Calculated properties

* thallium molybdenum oxide (TlMo4O6) [P4/mbm]: r2SCAN volume 12.4 Å³/atom
* hafnium niobium phosphide (HfNbP) [Pnma]: r2SCAN density 10.00 g/cm³, energy above competing phases -105 meV/atom, cohesive energy 6.52 eV/atom, states at Fermi level 0.45 per eV per atom
* hafnium vanadium hydride (HfV2H4) [I41/a]: r2SCAN density 8.33 g/cm³, energy above competing phases 19 meV/atom, cohesive energy 3.93 eV/atom, states at Fermi level 0.44 per eV per atom
* tungsten manganese boride (W2MnB2) [P4/mbm]: PBE density 13.83 g/cm³, energy above competing phases -17 meV/atom, cohesive energy 7.06 eV/atom, states at Fermi level 0.44 per eV per atom
* lacunar spinel Ta4GaSe8: r2SCAN energy of formation -0.88 eV/atom
* MgPd2 [Immm]: r2SCAN density 8.48 g/cm³, cohesive energy 3.82 eV/atom, states at Fermi level 0.33 per eV per atom
* copper indium tin selenide (Cu3InSnSe5) [P1]: r²SCAN+rVV10 density 5.80 g/cm³, energy above competing phases 21 meV/atom, cohesive energy 3.61 eV/atom
* LiBO2 [Pmc21]: r²SCAN+rVV10 energy of formation -2.53 eV/atom; vs expt.: LiBO2 (P21/c): formation enthalpy = -1032.2 kJ/mol (298.15 K)
* intermetallic Rb2Tl2In [Fmm2]: r²SCAN+rVV10 energy of formation -0.18 eV/atom
* tetragonal Ruddlesden-Popper Hf2Sr3O7: HSE06+D3 computed least direct gap 5.48 eV, density 7.06 g/cm³, energy above competing phases 39 meV/atom
* RbAg2SbTe3 [Cm]: r²SCAN+rVV10 net moment 0.00 μB/atom
* MnAsO4 [P-1]: r²SCAN+U volume 13.8 Å³/atom; vs expt.: MnAsO4 (P21/c): volume = 11.89 Å³/atom (293 K, diffraction)